Simulation summary

monoclinic RuRhCoNi$_2$ (space group #8) was studied in PET-OMat-S (machine-learned potential), where its bulk modulus B$_0$ equals 198 GPa.
In the lab, TeO2 (P41212) shows a bulk modulus of 48.7 GPa (single crystal, resonant ultrasound down to 10 K). Within PBEsol, paratellurite (tellurium dioxide) is found to have a bulk modulus B$_0$ of 44 GPa.
monoclinic HgZn$_3$SSe$_3$ (space group #8) was studied in Stillinger-Weber (force field), where its bulk modulus B$_0$ equals 69 GPa.
Within PET-OMat-S (machine-learned potential), YRhCd4 (space group F-43m) is found to have a bulk modulus B$_0$ of 82 GPa.
SnSe5 (space group C2/m) was studied in MACE-MPA-0+D3(BJ) (machine-learned potential), where its bulk modulus B$_0$ equals 37 GPa.
Within EAM (force field), tetragonal Pt$_3$Ag$_5$ (space group #123) is found to have a bulk modulus B$_0$ of 128 GPa.
EuMgAl3 (space group F222) was studied in PBEsol, where its bulk modulus B$_0$ equals 55 GPa.
tetragonal MgPt$_5$Al$_2$ (space group #139) was studied in PBEsol, where its bulk modulus B$_0$ equals 201 GPa.
monoclinic Sn$_5$Se$_6$ (space group #12) was studied in PBEsol, where its bulk modulus B$_0$ equals 44 GPa.
Within MACE-MPA-0 (machine-learned potential), tetragonal MnAl$_4$ (space group #87) is found to have a bulk modulus B$_0$ of 90 GPa.
Within PET-OMat-S (machine-learned potential), orthorhombic Ag$_2$CdGeSTe$_3$ (space group #40) is found to have a bulk modulus B$_0$ of 38 GPa.
Within PET-OMAD-S (machine-learned potential), rhombohedral In$_5$AlP$_6$ (space group #146) is found to have a bulk modulus B$_0$ of 67 GPa.
Within PBEsol, triclinic Zn$_3$AsPO$_8$ (space group #1) is found to have a bulk modulus B$_0$ of 82 GPa.
Within PBEsol, cubic La$_6$NiSn$_2$ (space group #225) is found to have a bulk modulus B$_0$ of 44 GPa.
Within HSE06, tetragonal TaWCr$_2$ (space group #123) is found to have a bulk modulus B$_0$ of 274 GPa.
cubic PdTl$_2$Br$_6$ (space group #225) was studied in PET-MAD-S 1.6 (machine-learned potential), where its bulk modulus B$_0$ equals 18 GPa.
monoclinic HfZrN$_2$ (space group #12) was studied in PBEsol, where its bulk modulus B$_0$ equals 275 GPa.
Within MACE-MPA-0 (machine-learned potential), Pd2NiSn4 (space group R-3m) is found to have a bulk modulus B$_0$ of 84 GPa.
triclinic Pt$_4$Sn$_3$GeSe$_4$ (space group #1) was studied in PET-OMat-S (machine-learned potential), where its bulk modulus B$_0$ equals 105 GPa.
orthorhombic VPt$_2$Pd$_6$ (space group #69) was studied in PBEsol, where its bulk modulus B$_0$ equals 228 GPa.
Within r2SCAN, tetragonal Ca$_2$PdIn$_8$ (space group #123) is found to have a bulk modulus B$_0$ of 51 GPa.
orthorhombic Ca$_6$Pt$_5$Au (space group #71) was studied in PBEsol, where its bulk modulus B$_0$ equals 77 GPa.
Within PBEsol, CsCl-type PdAl is found to have a bulk modulus B$_0$ of 172 GPa.
hexagonal Zr$_3$Ir$_2$AuAl$_3$ (space group #189) was studied in PET-MAD-S 1.6 (machine-learned potential), where its bulk modulus B$_0$ equals 153 GPa.